Computed values

| Formula | Symmetry | Case | Method | Remark | Result | lab value |
|---|---|---|---|---|---|---|
| SrLaCuO$_4$ (strontium lanthanum copper oxide) | I4mm | - | MS2 | - | density of electronic states g(E) within roughly 0.4 eV on either side of the Fermi level 0.239 states/eV per atom | - |
| ordered PtS0.5Se0.5Te | P3m1, no. 156 | - | PBEsol | - | lowest Γ-point phonon frequency excluding acoustic modes (imaginary reported as negative) 43.14 1/cm | - |
| FePtPd$_2$Ni$_4$ intermetallic | P4mm | $\mathrm{Al_{Pt}}$ defect, 1 out of 4 | PBEsol | - | energy of substitution -1.81 eV | - |
| MgAl$_4$ intermetallic | C2/m | (001) surface, thickness t = 6.2 Å | PBEsol | - | surface formation energy 1.17 J/m^2 | - |
| ordered SnSe$_{0.5}$Te$_{0.5}$ | R$\bar{3}$m | $\mathrm{Va_{Sn}}$ (q = 0) defect, supercell size: 28 atoms, reference: pure elements | r2SCAN | doubtful: it includes the strain energy of another functional's geometry | defect formation enthalpy ΔH$_f$ -0.18 eV | - |
| (010)-oriented ordered Al$_{0.5}$Ga$_{0.5}$As surface | Cm | thickness t = 4.0 Å | r2SCAN | doubtful: it includes the strain energy of another functional's geometry | surface formation energy 0.61 J/m^2 | - |
| LuAl$_3$O$_6$ (lutetium aluminum oxide) | R3 | $\mathrm{Va_{Al}}$ (q = 0) defect (site 2 of 3), 40 atoms per supercell | PBEsol | - | net spin magnetic moment per cell 3.001 Bohr magnetons; largest local magnetic moment (spin contribution) 0.354 Bohr magnetons | - |
| Sr2ZrTiO6 | I4/m | (100) surface, 5.6 Å film | PET-MAD-S 1.6 (machine-learned potential) | - | surface formation energy 1.10 J/m^2 | - |
| GeSb$_2$Te$_4$ | R3m | $\mathrm{I_{Te}}$ defect (next to 3 Sb), 1 out of 16 | r2SCAN | - | lattice constant a 4.288 angstrom; unit cell dimension c 43.29 angstrom; ⟨d⟩ from the doped site to its 3 NNs 3.226 angstrom; volumetric strain based on volume per atom 1.478 % | - |
| ordered Mo$_{0.5}$W$_{0.5}$Te$_2$ | P$\bar{1}$ | $\mathrm{Va_{Te}}$ (q = 0) defect (site 3 of 4), supercell size: 24 atoms, reference: pure elements | rev-vdW-DF2 | doubtful: it includes the strain energy of another functional's geometry | defect formation enthalpy ΔH$_f$ 3.20 eV | - |
| Ru$_3$Rh intermetallic | P$\bar{6}$m2 | $\mathrm{Rh_{Ru}}$ (q = 0) defect (next to 12 Ru), 36-atom cell, Ru-rich growth conditions | SevenNet-0 (machine-learned potential) | - | defect formation enthalpy ΔH$_f$ -0.44 eV | - |
| (111)-oriented Mo surface | - | thickness t = 8.1 Å | PBE | - | calculated bandgap 0.00 eV | bulk Mo (Im-3m): band gap = 0 eV (a metal, no gap) |